{"formula": "pyrochlore Sn2Gd2O7", "case": "Sr replacing Gd, 1 out of 8", "xc": "DFT-PBEsol", "calculated widest gap in the density of states around EF [eV]": 2.786, "calculated E_gap (HOMO-LUMO) [eV]": 0.000, "observed": "undoped Sn2Gd2O7 (Fd-3m): band gap 4.9 eV (experimental value quoted from Pei et al.)"}
{"formula": "wurtz-stannite ZnCu2SiS4", "case": "Pb replacing Cu, 1 out of 8", "xc": "HSE12s", "calculated widest gap in the density of states around EF [eV]": 1.677, "calculated E_gap (HOMO-LUMO) [eV]": 0.375, "net spin magnetisation per cell [Bohr magnetons]": 1, "maximum local spin moment [Bohr magnetons]": 0.209, "observed": "undoped ZnCu2SiS4 (orthorhombic, wurtzite-derived, Pmn21): band gap 2.94 eV"}
{"formula": "triclinic HgCd5S4Te2", "sg": "P1", "case": "neutral vacant Te site (next to 3 Cd and 1 Hg), 24-atom supercell", "xc": "DFT-HSE06", "calculated widest gap in the density of states around EF [eV]": 1.590, "calculated E_gap (HOMO-LUMO) [eV]": 1.590}
{"formula": "InGa4As5", "sg": "I-4m2", "case": "neutral As vacancy (site 3 of 3), 30-atom cell", "xc": "DFT-HSE06", "calculated widest gap in the density of states around EF [eV]": 1.054, "calculated E_gap (HOMO-LUMO) [eV]": 0.000, "observed": "Ga0.8In0.2As (alloy, F-43m): band gap 1.13 eV (film, 300 K, direct; epitaxial single crystal on (100) GaAs, n = 1e17-1e18 cm-3, electroreflectance)"}
{"formula": "rhombohedral SnIn2MgO6", "sg": "R3", "xc": "DFT-HSE06", "calculated widest gap in the density of states around EF [eV]": 3.420, "calculated E_gap (HOMO-LUMO) [eV]": 3.420}
{"formula": "trigonal ReAcMgO6", "sg": "P312", "case": "neutral Re self-interstitial, 27-atom supercell", "xc": "r2SCANh", "remark": "doubtful", "calculated widest gap in the density of states around EF [eV]": 1.070}
{"formula": "Cd3Zn3SeTe5", "sg": "P1", "case": "In substituting for Cd (site 2 of 3), 1 in 6", "xc": "DFT-HSE06", "calculated widest gap in the density of states around EF [eV]": 0.998, "calculated E_gap (HOMO-LUMO) [eV]": 0.000}
{"formula": "ZnAt2", "sg": "I-42d", "case": "neutral O interstitial, 30-atom cell", "xc": "DFT-HSE06", "calculated widest gap in the density of states around EF [eV]": 2.324, "calculated E_gap (HOMO-LUMO) [eV]": 2.324}
{"formula": "Pb3SeTe2", "sg": "Immm", "case": "Cl substituting for Te, 25% Cl", "xc": "DFT-HSE06", "calculated widest gap in the density of states around EF [eV]": 0.670, "calculated E_gap (HOMO-LUMO) [eV]": 0.000}
{"formula": "wolframite-type MoMgO4", "case": "Zr replacing Mo, x_Zr = 12.5%", "xc": "DSH", "calculated widest gap in the density of states around EF [eV]": 1.556, "calculated E_gap (HOMO-LUMO) [eV]": 1.531, "net spin magnetisation per cell [Bohr magnetons]": 2, "maximum local spin moment [Bohr magnetons]": 0.527, "observed": "undoped MoMgO4 (C2/m): band gap 4.97 eV (single crystal, optical absorption edge)"}
{"formula": "LiMnSb", "sg": "P4/nmm", "xc": "DFT-PBEsol", "calculated widest gap in the density of states around EF [eV]": 0.211, "calculated E_gap (HOMO-LUMO) [eV]": 0.211}
{"formula": "monoclinic Hg6SSe5", "sg": "C2", "case": "Sb replacing Se (site 2 of 3), 1 out of 15", "xc": "DFT (LDA)", "calculated widest gap in the density of states around EF [eV]": 0.443, "calculated E_gap (HOMO-LUMO) [eV]": 0.000}
{"formula": "rhombohedral InYSe3", "sg": "R3c", "case": "neutral vacant Se site, 30-atom supercell", "xc": "DD-r2SCANH", "calculated widest gap in the density of states around EF [eV]": 1.767, "calculated E_gap (HOMO-LUMO) [eV]": 1.767}
{"formula": "rhombohedral MoSr3O6", "sg": "R-3", "case": "Sc replacing Sr, 1 out of 12", "xc": "DD-RSH-CAM", "remark": "doubtful", "calculated widest gap in the density of states around EF [eV]": 3.375}
{"formula": "MoO3-II", "sg": "P21/m", "case": "Se replacing Mo, x_Se = 25%", "xc": "DFT-HSE06", "calculated widest gap in the density of states around EF [eV]": 3.925, "calculated E_gap (HOMO-LUMO) [eV]": 3.925, "observed": "undoped MoO3 (α, orthorhombic): band gap 3.0 eV (bulk, approximate value)"}
{"formula": "tetragonal Ge3Si5", "sg": "P-4m2", "case": "neutral antisite Si on the Ge sublattice (site 1 of 2), 32-atom supercell", "xc": "DD-RSH-CAM", "calculated widest gap in the density of states around EF [eV]": 0.959, "calculated E_gap (HOMO-LUMO) [eV]": 0.959}
{"formula": "hexagonal MoW3S8", "sg": "P-6m2", "xc": "CAM-B3LYP", "calculated widest gap in the density of states around EF [eV]": 4.189, "calculated E_gap (HOMO-LUMO) [eV]": 4.189, "observed": "Mo0.25W0.75S2 (alloy, P63/mmc): band gap 2.27 eV (1 layer, 300 K, scanning tunnelling spectroscopy)"}
{"formula": "tetragonal TiHf2SiO8", "sg": "I-4m2", "case": "Bi replacing Ti, 1 out of 4", "xc": "DFT-PBEsol", "calculated widest gap in the density of states around EF [eV]": 2.607, "calculated E_gap (HOMO-LUMO) [eV]": 0.403}
{"formula": "tetragonal CdBeSe2", "sg": "I-42d", "case": "Ga replacing Be, 1 out of 8", "xc": "r2SCAN+rVV10", "calculated widest gap in the density of states around EF [eV]": 1.897, "calculated E_gap (HOMO-LUMO) [eV]": 0.000}
{"formula": "CsNa2CuS2", "sg": "I4mm", "case": "neutral S vacancy (site 2 of 2), 30-atom cell", "xc": "DD-RSH-CAM", "calculated widest gap in the density of states around EF [eV]": 3.029, "calculated E_gap (HOMO-LUMO) [eV]": 3.029}
{"formula": "triclinic SiO2", "sg": "P1", "case": "Nb replacing Si (site 2 of 4), x_Nb = 12.5%", "xc": "GW (G₀W₀@r2SCAN)", "remark": "doubtful", "calculated widest gap in the density of states around EF [eV]": 4.333, "observed": "undoped SiO2 (P3221): optical gap 9.65 eV (low-loss EELS onset)"}
{"formula": "hexagonal MnBaCO3F2", "sg": "P63/m", "xc": "DD-r2SCANH", "calculated widest gap in the density of states around EF [eV]": 7.636, "calculated E_gap (HOMO-LUMO) [eV]": 7.636, "maximum local spin moment [Bohr magnetons]": 4.414}
{"formula": "monoclinic MnScF5", "sg": "C2/c", "case": "In replacing Mn, 1 out of 4", "xc": "DD-RSH-CAM", "remark": "doubtful", "calculated widest gap in the density of states around EF [eV]": 4.008}
{"formula": "orthorhombic LiHZnCO4", "sg": "Pmn21", "case": "P replacing O (site 3 of 4), 1 out of 16", "xc": "DFT-HSE06", "calculated widest gap in the density of states around EF [eV]": 1.965, "calculated E_gap (HOMO-LUMO) [eV]": 1.908, "net spin magnetisation per cell [Bohr magnetons]": 1, "maximum local spin moment [Bohr magnetons]": 0.266}
{"formula": "orthorhombic InScY2N4", "sg": "Pmm2", "case": "P replacing N (next to 3 In, 2 Sc and 1 Y), 1 out of 16", "xc": "DD-RSH-CAM", "calculated widest gap in the density of states around EF [eV]": 1.391, "calculated E_gap (HOMO-LUMO) [eV]": 1.391}
{"formula": "AlYO3 perovskite", "case": "As replacing Al, 1 out of 8", "xc": "HISS", "calculated widest gap in the density of states around EF [eV]": 5.470, "calculated E_gap (HOMO-LUMO) [eV]": 5.470}
{"formula": "monoclinic CaGeO3", "sg": "C2/c", "case": "neutral vacant Ca site (site 2 of 2), 40-atom supercell", "xc": "DFT-HSE06", "calculated widest gap in the density of states around EF [eV]": 3.196, "calculated E_gap (HOMO-LUMO) [eV]": 1.744, "net spin magnetisation per cell [Bohr magnetons]": 2, "maximum local spin moment [Bohr magnetons]": 0.780}
{"formula": "Fr2LiYAt6", "sg": "I4/mmm", "case": "Te substituting for At, 1 in 18", "xc": "BEEF-vdW", "calculated widest gap in the density of states around EF [eV]": 2.071, "calculated E_gap (HOMO-LUMO) [eV]": 0.000}
{"formula": "monoclinic Hg3STe2", "sg": "C2", "xc": "DFT-HSE06", "calculated widest gap in the density of states around EF [eV]": 1.575, "calculated E_gap (HOMO-LUMO) [eV]": 1.575}
{"formula": "CsAuTe2Se", "sg": "C2/c", "xc": "TM", "calculated widest gap in the density of states around EF [eV]": 0.849, "calculated E_gap (HOMO-LUMO) [eV]": 0.849}
{"formula": "monoclinic SnCaP2O8", "sg": "C2/m", "xc": "DD-r2SCANH", "calculated widest gap in the density of states around EF [eV]": 7.766, "calculated E_gap (HOMO-LUMO) [eV]": 7.766}
{"formula": "PbFCl-type CaHCl", "case": "Br replacing Cl, 1 out of 16", "xc": "DFT-HSE06", "calculated widest gap in the density of states around EF [eV]": 5.071, "calculated E_gap (HOMO-LUMO) [eV]": 5.071}